With PBEsol+D3(BJ), we obtain for InN (F-43m) (remark: without LO-TO splitting) a top zone-centre optical mode of 470 1/cm. Experimentally, InN (F-43m) has a highest zone-centre phonon of 457 cm⁻¹ (film, Raman scattering). Calculations on Sr3CuAg2As3 (R32) (-3% biaxial strain in the (10-10) plane) with PET-OMAD-S (machine-learned potential) (remark: without LO-TO splitting) yield a top zone-centre optical mode of 241 1/cm. Calculations on Cu3In3SeS5 (P31m) with PET-OMat-S (machine-learned potential) (remark: without LO-TO splitting) yield a top zone-centre optical mode of 319 1/cm. With HSE06, we obtain for Ti3W5 (Cmmm) (remark: without LO-TO splitting) a top zone-centre optical mode of 293 1/cm. Calculations on TaMo3 (Immm) (+3% shear strain between [010] and [001]) with PBEsol (remark: without LO-TO splitting) yield a top zone-centre optical mode of 265 1/cm. Calculations on CsTiO6Cl (P312) (-2.4% biaxial strain in the (0001) plane) with PBEsol (remark: without LO-TO splitting) yield a top zone-centre optical mode of 774 1/cm. Calculations on PdNi2Sn4 (R-3m) (at 8 GPa) with r²SCAN (remark: without LO-TO splitting) yield a top zone-centre optical mode of 244 1/cm. With PBEsol, we obtain for ordered HgS0.4Se0.6 (R3m) (remark: without LO-TO splitting) a top zone-centre optical mode of 267 1/cm. With HSE06, we obtain for KAuH2 (Immm) (remark: without LO-TO splitting) a top zone-centre optical mode of 1288 1/cm. With PBEsol, we obtain for KLi2AsS4 (I-42m) (remark: without LO-TO splitting) a top zone-centre optical mode of 404 1/cm. With SevenNet-0 (machine-learned potential), we obtain for MnCuAl (P4/nmm) (remark: without LO-TO splitting) a top zone-centre optical mode of 445 1/cm. Calculations on CoNiCu8 (P2/m) with r²SCAN (remark: without LO-TO splitting) yield a top zone-centre optical mode of 270 1/cm.